Computed values

When ordered CuS0.25Se0.25Te0.5 (space group P3m1) (biaxially strained by +1% in the (10-10) plane) is calculated with HSE06, the DOS within ~0.2 eV of EF is 0.519 states/eV per atom, the E_strained − E_unstrained is -0.356 meV per atom and the average of the two in-plane principal stresses (tension taken as positive) is -0.340 GPa.
We ran LDA on W4GaGe (space group P4/mmm) and found that its DOS within ~0.2 eV of EF is 0.796 states/eV per atom.
We ran HSE06 on CaInLa2 (space group P4/mmm) and found that its DOS within ~0.2 eV of EF is 1.056 states/eV per atom and its average Fermi velocity is 2.789 10⁵ m/s.
When MnRu2Ti (space group P4/mmm) is calculated with optB86b-vdW, the DOS within ~0.2 eV of EF is 0.557 states/eV per atom, the average Fermi velocity is 4.191 10⁵ m/s, the spin polarization ratio near the Fermi energy is 54.31 % and the maximum atom-resolved spin moment is 3.028 μ_B.
When BaCu2P2 (space group P4/nmm) is calculated with AM05, the DOS within ~0.2 eV of EF is 0.382 states/eV per atom.
We ran PBEsol on InNbRu2 (space group Fm-3m) (constrained to the HfRu2In lattice) and found that its DOS within ~0.2 eV of EF is 0.118 states/eV per atom.
When Cu2GeTe3 (space group Imm2) is calculated with r2SCAN, the DOS within ~0.2 eV of EF is 0.154 states/eV per atom.
When Ag8Pt (space group I4/mmm) is calculated with HSE06, the DOS within ~0.2 eV of EF is 0.219 states/eV per atom.
We ran LDA on ScGa2 (space group P6/mmm) and found that its DOS within ~0.2 eV of EF is 0.410 states/eV per atom and its average Fermi velocity is 5.605 10⁵ m/s.
When PdSi2Zr2 (space group Immm) is calculated with PBEsol, the DOS within ~0.2 eV of EF is 0.626 states/eV per atom, the isotropic shear modulus μ (Hill approximation) is 98.75 GPa, the Young's modulus (Voigt–Reuss–Hill average) is 246.9 GPa, the Poisson's ratio (Voigt–Reuss–Hill average) is 0.250, the polycrystalline longitudinal sound velocity is 6.563 km/s and the transverse elastic wave velocity in the polycrystal is 3.787 km/s.
When Ir2LaZr2 (space group I4/mmm) (1 GPa) is calculated with optB88-vdW, the DOS within ~0.2 eV of EF is 0.757 states/eV per atom.
When GeNiRh2 (space group P4/mmm) is calculated with r²SCAN+rVV10, the DOS within ~0.2 eV of EF is 0.944 states/eV per atom and the average Fermi velocity is 2.979 10⁵ m/s.
We ran mBEEF on Cu3Au-type Mn3Pt (uniaxial [110] strain of -1.2%) and found that its DOS within ~0.2 eV of EF is 0.773 states/eV per atom, its average Fermi velocity is 3.021 10⁵ m/s, its spin polarization ratio near the Fermi energy is -70.37 %, its maximum atom-resolved spin moment is 4.025 μ_B, its E_strained − E_unstrained is 1.002 meV per atom and its σ (uniaxial, tension positive) is -2.042 GPa. As measured, unstrained Mn3Pt (Pm-3m) has an ordered moment of 3 μB (for Mn, 77 K, neutron powder diffraction).
When AlPdTi (space group P63/mmc) (biaxially strained by +1% in the (0001) plane) is calculated with PBEsol, the DOS within ~0.2 eV of EF is 0.686 states/eV per atom, the E_strained − E_unstrained is 2.713 meV per atom and the average of the two in-plane principal stresses (tension taken as positive) is 2.946 GPa.
When VSnO2 (space group R-3m) is calculated with r²SCAN+rVV10, the DOS within ~0.2 eV of EF is 0.343 states/eV per atom, the average Fermi velocity is 4.335 10⁵ m/s, the spin polarization ratio near the Fermi energy is 73.42 % and the maximum atom-resolved spin moment is 1.657 μ_B.
When Al4AsS3 (space group I4/mmm) (ε = +3.6% along [001], all other strain components zero) is calculated with rVV10, the DOS within ~0.2 eV of EF is 0.327 states/eV per atom.
When Cu2InPt2Sn (space group I4mm) is calculated with HSE06, the DOS within ~0.2 eV of EF is 0.279 states/eV per atom.
We ran HSEsol on Nb4WC2N3 (space group P-6m2) and found that its DOS within ~0.2 eV of EF is 0.290 states/eV per atom.
We ran r²SCAN+SOC on GaRhSr (space group P4/nmm) and found that its DOS within ~0.2 eV of EF is 0.233 states/eV per atom.
When CuMo2Nb (space group Ama2) is calculated with vdW-DF-cx, the DOS within ~0.2 eV of EF is 1.028 states/eV per atom.
When YZr2Ni2 (space group I4/mmm) (on the lattice of YTa2Ni2) is calculated with HSE06, the DOS within ~0.2 eV of EF is 0.885 states/eV per atom.
We ran optB88-vdW on Ta4SiCN2 (space group Pmm2) (remark: doubtful: the average over energy may be far from the value at the Fermi level itself, and can even change the other way) and found that its DOS within ~0.2 eV of EF is 0.351 states/eV per atom.
We ran TM on BiHf2SbSc2 (space group I4mm) and found that its DOS within ~0.2 eV of EF is 0.889 states/eV per atom.
When Ta3W (space group Immm) is calculated with vdW-DF-C09, the DOS within ~0.2 eV of EF is 0.940 states/eV per atom and the average Fermi velocity is 5.155 10⁵ m/s.
When Hg5Ir2 (space group C2/m) (constrained to the Ir2Ag5 lattice) is calculated with HISS, the DOS within ~0.2 eV of EF is 0.408 states/eV per atom.
When CN3Ti4 (space group Cmmm) is calculated with LDA+SOC, the DOS within ~0.2 eV of EF is 0.373 states/eV per atom.
We ran HISS on ordered Ta0.5Nb0.5Al3 (space group P4/mmm) (constrained to the TaNbW6 lattice) and found that its DOS within ~0.2 eV of EF is 0.796 states/eV per atom.
We ran r2SCAN on IrO2 (space group P42/mnm) (+2% uniaxial strain along [100]) and found that its DOS within ~0.2 eV of EF is 0.483 states/eV per atom, its E_strained − E_unstrained is 1.392 meV per atom and its σ (uniaxial, tension positive) is 2.161 GPa.
We ran PBEsol on Hf2RuTa (space group P4/mmm) and found that its DOS within ~0.2 eV of EF is 0.887 states/eV per atom, its average Fermi velocity is 4.433 10⁵ m/s, its isotropic shear modulus μ (Hill approximation) is 80.54 GPa, its Young's modulus (Voigt–Reuss–Hill average) is 209.4 GPa, its stiffness matrix element C11 is 298.8 GPa and its stiffness matrix element C12 is 113.3 GPa.
We ran rev-vdW-DF2 on Ga2Ge2LaY (space group P-3m1) (remark: doubtful: the cell's symmetry or starting geometry may have kept it from a lower structure) and found that its DOS within ~0.2 eV of EF is 0.312 states/eV per atom.
We ran HISS+SOC on ScHf2N3 (space group P-3m1) and found that its DOS within ~0.2 eV of EF is 0.198 states/eV per atom.
When Cu2RhW (space group P4/mmm) is calculated with LDA, the DOS within ~0.2 eV of EF is 1.125 states/eV per atom and the average Fermi velocity is 3.024 10⁵ m/s.